Compound & Space group & Case & expt. & Method & Remark & Result \\
\hline
GaBN2 & R3m & pressurized to 10 GPa & - & PET-OMat-S (machine-learned potential) & without LO-TO splitting & highest zone-center phonon 1088 cm-1 \\
La2ZnTi3O10 & I-4m2 & +0.8% biaxial strain parallel to (110) & - & GGA-PBE & - & volume 12.8 Å³/atom \\
Co2GaAl & P4/mmm & - & - & GGA-PBEsol & - & lattice constant a 2.836 Å; lattice constant c 5.643 Å; density 7.853 g/cm³; mean distance to the nearest neighbour 2.451 Å; shortest distance from Ga to its first shell of neighbours 2.449 Å; longest distance from Ga to its first shell of neighbours 2.449 Å \\
ZrTaTi6Si8 & Pmm2 & pressurized to 8 GPa & - & r²SCAN & - & volume 14.3 Å³/atom \\
TaTi4C5 & R-3m & +1.5% axial strain in the [0001] direction & - & r²SCAN & - & lattice constant a 3.080 Å; lattice constant c 38.28 Å; density 6.849 g/cm³; mean distance to the nearest neighbour 2.181 Å; shortest distance from Ti to its first shell of neighbours 2.165 Å; longest distance from Ti to its first shell of neighbours 2.205 Å \\
CdZn3O4 & P1 & P1-type order, 42% pairs of dissimilar atoms & CdZn3O4 (alloy, P63mc): band gap 2.46 eV (film, near-band-edge luminescence) & HSE06@PBE & - & theoretical band gap 1.95 eV \\
NbGa3 & I4/mmm & - & - & GGA-PBE & - & formation energy -0.30 eV/atom \\
Bi2MnAlO6 & P4/mmm & at 8 GPa & - & GGA-PBEsol & - & theoretical band gap 0.00 eV \\
TiGeO4 & Pmmm & -1% axial strain in the [100] direction & - & WC & - & theoretical band gap 1.31 eV \\
MoReS4 & - & 2D form & - & DFT-LDA & - & work function 4.71 eV \\
NbP2 & I4/mmm & - & - & MACE-MPA-0 (machine-learned potential) & - & elastic constant C44 69.02 GPa; Poisson's ratio (Hill average) 0.305; longitudinal speed of sound in a polycrystal 7.708 km/s; transverse speed of sound in a polycrystal 4.086 km/s; elastic Debye temperature 560.3 K \\
Cu2ZnO4 & I4_1/amd & - & - & SevenNet-0 (machine-learned potential) & - & formation energy -0.75 eV/atom \\
Al5P3As2 & R3m & - & - & GGA-PBE & - & density 2.865 g/cm³; mean distance to the nearest neighbour 2.402 Å; lattice constant a 3.956 Å; lattice constant c 48.47 Å; mean distance from the Al site to its 4 nearest neighbours 2.423 Å \\
Ga4TeSeS2 & P3m1 & - & - & PET-OMat-S+D3(BJ) (machine-learned potential) & - & lowest optical phonon at the zone centre (negative if imaginary) 12.46 cm⁻¹ \\
InGaAl2Sb4 & Pmm2 & pressurized to 3 GPa & - & GGA-PBEsol & - & longest distance from Sb to its first shell of neighbours 2.761 Å; change in volume -5.121 % \\
Sr2CaMoO6 & Fm-3m & pressurized to 2 GPa & - & GGA-PBEsol & - & electron effective mass 0.81 m_e \\